1. Mo (space group Im-3m), +1% uniaxial strain along [111]: revPBE volume per atom 16 Å³/atom [experimental value: unstrained Mo (Im-3m): volume = 15.57 Å³/atom (diffraction)]